Li2TlPb in Fm-3m | r²SCAN | G_VRH: 11.72 GPa | isotropic Young's modulus in the Voigt–Reuss–Hill (VRH) scheme: 31.47 GPa | C11: 39.78 GPa | C12: 30.19 GPa | C44: 20.98 GPa | Poisson's ratio (Voigt–Reuss–Hill average): 0.343
B₂BaNi₂O₇ in Cmcm, no. 63 | PBE+U | length of lattice vector a: 11.73 angstrom | b-axis lattice constant: 8.774 angstrom | c-axis length: 5.859 angstrom
AlGaN₂ in P3m1, no. 156, +0.75% (0001) biaxial strain | PET-OMat-S (machine-learned potential) | strain energy: 1.659 meV per atom | mean in-plane normal stress in the tension-positive convention: 3.118 GPa
In2Al3BN6 in Cm | HSE06@PBE | calculated lowest direct band-gap energy E_dir: 2.732 eV
V2NbMoO8 in Pm | PET-OMat-S (machine-learned potential) (remark: doubtful: it relaxed to a cell whose proportions differ from the given one's by over 8%) | cell volume per atom: 11.4 Å^3/atom
Au₂PdSn in F-43m, no. 216 | MACE-MPA-0 (machine-learned potential) | C11: 98.69 GPa | C12: 110.5 GPa | C44: 27.23 GPa
O₈ScTa₂Y in P2, no. 3, +1.5% (001) biaxial strain | GGA-PBEsol | longest Sc–neighbour distance in the first coordination sphere: 2.227 angstrom | perpendicular strain ε⊥ along the (001) normal: -1.123 %
SrTaP2I in Ima2 | PET-OMAD-S (machine-learned potential) | formation enthalpy: -0.72 eV/atom
Cs₃I₁₂In₂Li₂Rb in R3m, no. 160 | rev-vdW-DF2 | hole effective mass mh* harmonically averaged over directions: 0.939 mₑ
NbFeSb in F-43m, +2.25% shear strain between [001] and [110] | GGA-PBEsol | frequency of the lowest Γ-point optical mode (negative values denote imaginary frequencies): 210.0 1/cm
BiS₃Sb, two-dimensional structure | r²SCAN | electron affinity (EA): 5.02 eV
bismuth sesquioxide in P-3m1, no. 164, at p = 3 GPa | PET-OMat-S+D3(BJ) (machine-learned potential) | cell volume per atom: 15.0 Å^3/atom [experiment: Bi2O3 (P-421c) at ambient pressure: volume 16.88 Å³/atom (diffraction)]
HfZrNb2N4 in P2/m | SevenNet-0 (machine-learned potential) | formation enthalpy: -1.36 eV/atom
lanthanum aluminium oxide in Imma, no. 74, -3% (001) biaxial strain | GGA-PBEsol | average electron effective mass: 0.63 mₑ
Al4As3Sb in R3m, +1.2% biaxial strain in the (10-10) plane | GGA-PBE | average electron effective mass: 0.33 mₑ
AsBiCaMg₂ in P3m1, no. 156 | GGA-PBE | hole effective mass mh* harmonically averaged over directions: 0.170 mₑ
RuCo3Si4 in R3, +3% biaxial strain in the (10-10) plane | GGA-PBEsol | c-axis length: 8.031 angstrom | mass per unit volume: 6.953 g/cm^3 | avg. NN distance rNN: 2.316 angstrom | shortest Ru nearest-neighbour distance: 2.350 angstrom | longest Ru–neighbour distance in the first coordination sphere: 2.869 angstrom | perpendicular strain ε⊥ along the (10-10) normal: -2.265 %
AlCu₃O₆Sc₂ in C2/m, no. 12 | SevenNet-0 (machine-learned potential) | formation enthalpy: -2.29 eV/atom
SnGe3Se4 in Cm | rev-vdW-DF2 | mass per unit volume: 5.526 g/cm^3 | avg. NN distance rNN: 2.612 angstrom | length of lattice vector a: 8.887 angstrom | b-axis lattice constant: 7.917 angstrom | c-axis length: 11.99 angstrom | conventional unit cell angle β: 111.7 °
scandium orthoaluminate in R32, no. 155, -1.5% (11-20) biaxial strain | rigid-ion Morse (force field) | strain energy: 5.829 meV per atom | mean in-plane normal stress in the tension-positive convention: -6.278 GPa
AlB2-type zirconium boride | AM05 | electronic density of states near the Fermi level (within about 0.2 eV): 0.102 states/eV per atom
C49 hafnium digermanide, +0.5% (001) biaxial strain | r²SCAN | longest Ge–neighbour distance in the first coordination sphere: 2.875 angstrom | perpendicular strain ε⊥ along the (001) normal: -0.331 %
GeN₄Si₂ in Pm, no. 6, [001] axis strained uniaxially by -2% | GFN1-xTB (tight binding) (remark: doubtful) | average electron effective mass: 1.30 mₑ
NbO₄V in I-4m2, no. 119 | GGA-PBEsol | length of lattice vector a: 3.857 angstrom | c-axis length: 9.643 angstrom | mass per unit volume: 4.812 g/cm^3 | avg. NN distance rNN: 1.969 angstrom | shortest V nearest-neighbour distance: 1.971 angstrom | longest V–neighbour distance in the first coordination sphere: 2.022 angstrom